Calculated properties

In the lab, Co0.5Pd0.5 (alloy, Fm-3m) shows an ordered moment of 1.97 μB (for Co, magnetic diffuse neutron scattering). When CoPd (P-6m2) is calculated with DFT-PBE, the electronic density of states near the Fermi level (within about 0.2 eV) is 1.058 states/eV per atom, the average Fermi velocity is 3.264 10⁵ m/s, the spin polarization near E_F is -74.02 %, the largest atomic spin magnetic moment is 2.042 μB, the Drude plasma energy ħω_p averaged over directions is 6.209 eV and the free-carrier plasma energy in the ab plane is 6.328 eV. We ran DFT-PBE on ZnSnN2 (P-4m2) and found that its theoretical band-gap energy is 0.00 eV.